First-principles data

Compound	Symmetry	System	Functional	Result	experimental value
hexagonal BN	P-6m2	nanosheet, 1 monolayer	hybrid DFT (HSE06)	theoretical band gap 5.6 eV	BN (P-6m2): optical gap = 5.83 eV (film, 1 layer, UV-vis absorption)
monoclinic CdO5Zn4	Cm	neutral Zn-site vacancy (V_Zn) (site 3 of 4), pure-element reservoirs, 30-atom supercell	MACE-MPA-0 (machine-learned potential)	formation energy E_f 5.2 eV	-